DFT results

According to HSE06+D3, Rh2S3 (space group Pbcn) has a theoretical least direct gap of 1.17 eV. In experiments on it, the band gap is 0.8 eV (orthorhombic, thermal gap). At the optB88-vdW level, monoclinic As1 Cu4 K1 S4 (space group P21, no. 4) shows a theoretical least direct gap of 1.30 eV. At the r2SCAN0 level, Th2Se5 (space group Pbcn) shows a theoretical least direct gap of 2.40 eV. According to r2SCAN0, 1:2 ordered perovskite Ba3MgTa2O9 has a theoretical least direct gap of 6.22 eV. According to PBE0, α-Na2B4O7 (space group P-1, no. 2) has a theoretical least direct gap of 7.19 eV. At the r2SCANh level, CaTa2O6 (space group Pnma) shows a theoretical least direct gap of 4.96 eV. According to HSEsol, monoclinic sodium barium copper sulfide NaBa2Cu3S5 (space group C2/m, no. 12) has a theoretical least direct gap of 2.09 eV. According to r²SCAN, chalcopyrite CuAlS2 (space group I-42d) has a theoretical least direct gap of 2.28 eV. Experimentally, it has a band gap of 3.49 eV (chalcopyrite). At the HSE06, corrected for spin-orbit coupling level, weissbergite (TlSbS2) shows a theoretical least direct gap of 2.15 eV. Measurements on TlSbS2 (P-1) find a smallest direct gap of 1.69 eV (300 K, reflectivity). According to DD-r2SCANH with spin-orbit coupling, the indium phosphide InP (on the r2SCAN+rVV10 structure) has a theoretical least direct gap of 1.53 eV. As measured, InP (F-43m) has a band gap of 1.35 eV (300 K). At the r²SCAN level, double perovskite Sr2CaWO6 (space group P21/c, no. 14) shows a theoretical least direct gap of 3.63 eV. As measured, it has an optical gap of 3.6 eV (at room temperature, from the onset of optical absorption). At the CAM-B3LYP level, double perovskite Cs2NaFeCl6 (space group Fm-3m) (on the r2SCAN+U+rVV10 structure) shows a theoretical least direct gap of 6.10 eV. Experimentally, it has an optical gap of 2.1 eV (roughly, at room temperature, by optical absorption and photoluminescence, on a single crystal). According to rVV10, tetragonal As1 H6 N1 O4 (space group I-42d, no. 122) has a theoretical least direct gap of 3.99 eV. At the r2SCAN+rVV10 level, sulvanite Cu3NbSe4 (space group P-43m, no. 215) shows a theoretical least direct gap of 1.94 eV. As measured, it has a smallest direct gap of 2.45 eV (powder, optical absorption). At the PBE0 level, monoclinic Cl1 O8 Pb2 Se2 V1 (space group P21, no. 4) shows a theoretical least direct gap of 3.61 eV. According to HSE06, orthorhombic Cd1 Cs2 Ge3 S8 (space group P212121, no. 19) has a theoretical least direct gap of 3.59 eV. When it is measured, the band gap is 3.38 eV (orthorhombic). At the B3LYP level, MgB4 (space group Pnma) shows a theoretical least direct gap of 1.43 eV. At the PBE0 level, monoclinic B1 Li1 O3 Sr1 (space group P21/c, no. 14) (on the r2SCAN structure) shows a theoretical least direct gap of 7.23 eV. According to PBE0, monoclinic Na2 O12 Se4 Zn3 (space group C2/c, no. 15) has a theoretical least direct gap of 6.08 eV. According to AM05, monoclinic Ba2 Cl1 Cs1 S4 Sn1 (space group P21/c, no. 14) has a theoretical least direct gap of 2.64 eV. According to r2SCAN+D4, Li2BeF4 (space group R-3) has a theoretical least direct gap of 8.62 eV. At the PBE0 level, Tm2CdS4 (space group Fd-3m) (on the r2SCAN structure) (remark: 4f levels left out) shows a theoretical least direct gap of 2.82 eV. As measured, Tm2CdS4 (Fd-3m) has a band gap of 2.4 eV (spinel). At the PBE level, tetragonal sodium indium telluride NaInTe2 (space group I4/mcm, no. 140) shows a theoretical least direct gap of 0.74 eV. According to DD-RSH-CAM with spin-orbit coupling, Zn3P2S8 (space group P-4n2) (on the r2SCAN structure) has a theoretical least direct gap of 4.05 eV. Measurements on Zn3P2S8 (P-4n2) find a band gap of 3.12 eV (optical). At the PBE0 level, SrZrO3 (space group Pnma) (on the r2SCAN structure) shows a theoretical least direct gap of 6.11 eV. According to QSGW, CdSnP2 chalcopyrite (on the r2SCAN+rVV10 structure) has a theoretical least direct gap of 1.32 eV. In experiments on it, the band gap is 1.16 eV (300 K, reflectance spectra). According to LC-ωPBE, ε-TeI4 (on the r2SCAN+rVV10 structure) has a theoretical least direct gap of 6.39 eV. At the B3LYP level, SrBi2Nb2O9 (space group Cmc21) (on the r2SCAN structure) shows a theoretical least direct gap of 4.02 eV. Experimentally, it has a band gap of 3.43 eV (powder, UV-visible absorption edge). At the HSE06 level, chalcopyrite ZnGeAs2 (on the r2SCAN structure) shows a theoretical least direct gap of 1.04 eV. In the lab, ZnGeAs2 (I-42d) shows a band gap of 1.15 eV (chalcopyrite, 300 K). At the evGW0 level, strontiofluorite (SrF2) (on the r2SCAN structure) shows a theoretical least direct gap of 11.71 eV. According to r2SCAN+D4, potassium red bronze (KMo3O9) has a theoretical least direct gap of 0.76 eV. At the r²SCAN level, orthorhombic Cl1 O3 Pb1 V1 (space group Pnma, no. 62) shows a theoretical least direct gap of 2.52 eV. As measured, it has a band gap of 2.25 eV (powder, diffuse reflectance).